When the (10-10) surface plane of rhombohedral TaVC2 (R-3m) (5.3 Å thick) is calculated with PET-OMat-S (machine-learned potential), the surface energy γ is 3.02 J m⁻².
We ran DFT (PBE) on a (10-10) film of TaN (about 8 Å thick, with V for the outermost Ta) and found that its net spin moment is 0.30 μ_B/atom.
We ran PET-OMat-S (machine-learned potential) on orthorhombic ZrPtSi2 (Pmn21) and found that its wavenumber of the lowest-lying optical phonon at the Brillouin zone centre (negative if imaginary) is 84.86 cm⁻¹.
When Ga(i)⁰ in gallium monophosphide (32-atom supercell, Ga-rich conditions) is calculated with DFT (PBEsol), the ΔE_f is 3.70 eV.
We ran DFT (LDA) on the (100) surface plane of tetragonal CaFeCoP2 (I-4m2) (5.7 Å thick) (remark: doubtful) and found that its work function φ is 4.12 eV.
When the (100) surface plane of orthorhombic manganese monoarsenide (Pnma) (8.1 Å thick) is calculated with DFT (PBEsol), the D(E) averaged from about 0.2 eV below to about 0.2 eV above E_F is 0.647 states/eV per atom, the spin polarization P close to the Fermi level is -20.05 % and the maximum local spin moment is 3.169 Bohr magnetons.
We ran DFT (PBE) on Zr(Hf) in orthorhombic HfTiSi2 (Pmn21) (x_Zr = 25%) and found that its D(E) averaged from about 0.4 eV below to about 0.4 eV above E_F is 0.352 states/eV per atom.
We ran DFT (PBEsol) on monoclinic Be2CdZnSe4 (Cm) and found that its E_form is -0.67 eV/atom.
We ran DFT (PBEsol) on HfWN2O2 (C2/m) (remark: doubtful: the differences between the cells may be largely numerical noise or rounding) and found that its harmonic average of the effective mass of holes over crystal directions is 1.711 m_e.
We ran DFT (PBEsol) on rhombohedral Rb2O6IBr (R3m) and found that its static dielectric constant ε_0 is 7.5.
We ran r2SCAN+D3(BJ) on a sheet of GaTeCl (Pnnm) (2 layers) and found that its energy of cleavage is 0.25 J m⁻².
We ran DFT (PBE) on v(Ge)⁰ (site 2 of 4) in trigonal Sn3SiGe4 (P3m1) (32-atom simulation cell) and found that its mean radial displacement of the defect's first coordination shell (positive outward) is -0.363 Å and its maximum displacement of a host atom from its unrelaxed position is 0.605 Å.
We ran MACE-MPA-0 (machine-learned potential) on v(Ga)⁰ (site 2 of 2) in trigonal GaAl2Sb3 (P3m1) (36-site supercell, all Δμ = 0 relative to the elemental phases) and found that its ΔE_f is 1.62 eV.
We ran DFT (PBE) on a (110) slab of nickel monoaluminide (t ≈ 12 Å, outermost Al atoms replaced with Pt) and found that its D(E) averaged from about 0.2 eV below to about 0.2 eV above E_F is 0.609 states/eV per atom.
When LaTaO4 (Cmc21) is calculated with DFT (PBE), the volume is 14.1 Å3/atom. When it is measured, the volume is 13.63 Å³/atom (diffraction).
We ran DFT (LDA) on an ultrathin sheet of monoclinic ZrSnSSe3 (Cm) (layer count 1) and found that its electron affinity (EA) is 5.38 eV.
We ran PET-OMAD-S (machine-learned potential) on N substituting for S (site 4 of 4) in TaW2MoS8 (P-6m2) (1 in 24) (remark: doubtful: it includes the strain energy of another functional's geometry) and found that its energy of substitution is 0.90 eV.
We ran PW91 on a (001) slab of Co2Ni2Cu (~12 Å thick, indexed on the ordered crystal's axes, outermost Co replaced by Pt) and found that its net spin moment is 0.57 μ_B/atom.
When the (100) surface plane of tetragonal HfThSi2O8 (I-4m2) (6.9 Å thick) is calculated with DFT (PBEsol), the electron affinity (EA) is 3.03 eV.
We ran r2SCAN+rVV10 on an ultrathin sheet of trigonal SiSSe (P3m1) (N = 3 layers) and found that its calculated smallest valence-to-conduction band gap at the same k-point is 1.328 eV.
When the (111) surface plane of fluorite-type plumbous fluoride (3.4 Å thick) is calculated with DFT (PBEsol), the nearest-neighbor distance averaged over all atoms is 2.537 Å, the slab thickness d between the centres of the outermost atoms is 1.608 Å and the min. internuclear distance is 2.537 Å.
We ran rVV10 on a sheet of Ge2SSe (Pmc21) (4 layers) and found that its nearest-neighbor distance averaged over all atoms is 2.515 Å, its out-of-plane distance between the outermost atoms is 19.14 Å and its average layer-to-layer distance is 5.500 Å.
When Al5BP6 (Cm) is calculated with r2SCAN0, the calculated maximum gap around the Fermi energy is 2.813 eV and the calculated energy separation between the highest filled and lowest empty states is 2.813 eV.
We ran hybrid DFT (HSE06) on rhombohedral Mg2SiSe6S (R3) and found that its calculated band gap is 1.71 eV.